First-principles data

[r2SCAN+U] Ra₂CaPuO₆ [C2/m, No. 12]: volume = 16.7 Å³ per atom
[r2SCAN] TaRu [Pmma, No. 51]: volume = 15.7 Å³ per atom; vs lab value: TaRu (P4/mmm): volume = 15.96 Å³/atom (diffraction)
[r2SCAN] CaYS₂ [P6₃/mmc, No. 194]: volume = 22.1 Å³ per atom
[r2SCAN+U] RbPu(AsO₄)₂ [C2/m, No. 12]: volume = 18.1 Å³ per atom
[r2SCAN] Li₆HgSn [R3̄m, No. 166]: volume = 17.6 Å³ per atom
[r2SCAN+U] CaMg₆NiO₈ [P4/mmm, No. 123]: volume = 9.9 Å³ per atom
[r2SCAN] SrAlF5 [C2/c]: volume = 14.6 Å³ per atom; vs lab value: SrAlF5 (P21/c): volume = 12.76 Å³/atom (295 K, diffraction)
[r2SCAN] SrAgSi [P6̄m2, No. 187]: volume = 25.1 Å³ per atom
[r2SCAN] Nb₄W₃Cr [P4/mmm, No. 123]: volume = 16.4 Å³ per atom
[r2SCAN] BaNi₃P₃ [Pm3̄n, No. 223]: volume = 17.3 Å³ per atom
[r2SCAN+rVV10] C₆H₄Cl₂N₂Ni [Pnma, No. 62]: volume = 12.7 Å³ per atom; vs lab value: volume = 13.18 Å³/atom (298 K, diffraction)
[r2SCAN+rVV10] RbMg₄BiSb₂ [P4/mmm, No. 123]: volume = 31.4 Å³ per atom
[r2SCAN] Mg₄Ir [I4/m, No. 87]: volume = 17.8 Å³ per atom
[r2SCAN] Li₂BaAsH [Cmcm, No. 63]: volume = 18.8 Å³ per atom
[r2SCAN] MgAgAu₂ [Pmmn, No. 59]: volume = 17.3 Å³ per atom
[r2SCAN] Na₃CeMn₂Se₆ [C2/m, No. 12]: volume = 23.4 Å³ per atom
[r2SCAN] TbRhSb [Pnma, No. 62]: volume = 21.2 Å³ per atom
[r2SCAN+rVV10] ordered Cs₀.₅Li₀.₅LaTe₂ [Cmcm, No. 63]: volume = 37.4 Å³ per atom
[r2SCAN] CaPtZn₂Si [Imm2, No. 44]: volume = 17.8 Å³ per atom
[r2SCAN] W₂Ir₉Pd [P4/mmm, No. 123]: volume = 14.5 Å³ per atom
[r2SCAN] Ta₂Nb₃W₃ [Immm, No. 71]: volume = 17.1 Å³ per atom
[r2SCAN] Mg₂Rh₅CuSi₂ [P4/mbm, No. 127]: volume = 14.3 Å³ per atom
[r2SCAN] YNiSi [I4₁md, No. 109]: volume = 18.0 Å³ per atom
[r2SCAN] LaY₃Pd₁₂ [P4/mmm, No. 123]: volume = 17.5 Å³ per atom
[r2SCAN] Mg₆AgGa [I4/mmm, No. 139]: volume = 20.5 Å³ per atom
[r2SCAN] RbCuSb2Se4·H2O [Pnma]: volume = 22.2 Å³ per atom
[r2SCAN+U] BaNpCl₆ [R3̄, No. 148]: volume = 33.5 Å³ per atom
[r2SCAN] ZrNi₂Ge₂ [I4/mmm, No. 139]: volume = 14.7 Å³ per atom
[r2SCAN] Pt4Si [I4/m]: volume = 14.8 Å³ per atom
[r2SCAN] CoNiPt₆ [P4/mmm, No. 123]: volume = 14.4 Å³ per atom
[r2SCAN] SmCuCd [P6̄2m, No. 189]: volume = 21.5 Å³ per atom
[r2SCAN] CuZnSn [F4̄3m, No. 216]: volume = 18.0 Å³ per atom